Calculated properties

tetragonal ThPb2 in No. 129 by r2SCAN+SOC => average volume per atom 31.0 Å³/atom
trigonal WSTe in No. 164 by rev-vdW-DF2 => average volume per atom 21.5 Å³/atom
trigonal GaBPSb in No. 156, under biaxial strain of +1.6% in the (10-10) plane by LDA => average volume per atom 19.1 Å³/atom
CdZnS2 in P3m1, +3% biaxial strain in the (10-10) plane by vdW-DF-C09 => average volume per atom 22.9 Å³/atom
Ti5Nb2C3N4 in R3m, at 8 GPa by GFN1-xTB (tight binding) => average volume per atom 8.6 Å³/atom
tetragonal BiO2 in No. 136, 8 GPa by r²SCAN => average volume per atom 14.6 Å³/atom; vs measured: BiO2 (P21/m) at ambient pressure: volume = 23.80 Å³/atom (298 K, diffraction)
orthorhombic NiSi in No. 59, uniaxial strain ε = -2.25% along [100] by PBEsol => average volume per atom 11.2 Å³/atom; vs measured: unstrained NiSi (Pnma): volume = 12.10 Å³/atom (diffraction)
cubic ordered MnHg0.5Cd0.5 in No. 225 by MACE-MPA-0 (machine-learned potential) => average volume per atom 17.9 Å³/atom